First-principles data

According to SOGGA, Ba3Mg2As4 (C2/m) (at 6 GPa) has a lowest optical phonon at the zone centre (negative if imaginary) of 70.62 cm⁻¹. According to r2SCAN, Rb4Li2BiSb (#38) (+3% axial strain in the [001] direction) has a lowest optical phonon at the zone centre (negative if imaginary) of 43.10 cm⁻¹. According to r2SCAN, Na2PbSnCl6 (#146) has a lowest optical phonon at the zone centre (negative if imaginary) of 52.44 cm⁻¹. According to PET-MAD-S 1.6 (machine-learned potential), YNbSe4 (C2/c) (+1% biaxial strain in the (010) plane) has a lowest optical phonon at the zone centre (negative if imaginary) of 62.81 cm⁻¹. At the MACE-MPA-0 (machine-learned potential) level, InGaNAs (#160) (-1% isotropic strain within the (0001) plane) shows a lowest optical phonon at the zone centre (negative if imaginary) of 35.29 cm⁻¹. According to r2SCAN, zinc silicon nitride (ZnSiN2) (#122) (+1% isotropic strain within the (110) plane) has a lowest optical phonon at the zone centre (negative if imaginary) of 180.9 cm⁻¹, a mean electronic relative permittivity of 4.879 and a long-wavelength refractive index (mean over directions) of 2.209. As measured, ZnSiN2 (Pna21) has a refractive index of 2.18 (film, at 676.4 nm, in the basal plane, TM guided mode, assumed to be n_y). According to PET-OMat-S+D3(BJ) (machine-learned potential), diphosphorus trisulfide (P2S3) (#14) has a lowest optical phonon at the zone centre (negative if imaginary) of 26.20 cm⁻¹. At the r2SCAN+D4 level, Bi2O2Se (Immm) shows a lowest optical phonon at the zone centre (negative if imaginary) of -67.25 cm⁻¹, a mean electronic relative permittivity of 8.918 and a long-wavelength refractive index (mean over directions) of 2.986. Experimentally, Bi2O2Se (I4/mmm) has an electronic permittivity of 13.3 (single crystal, in the basal plane, infrared reflectivity fit).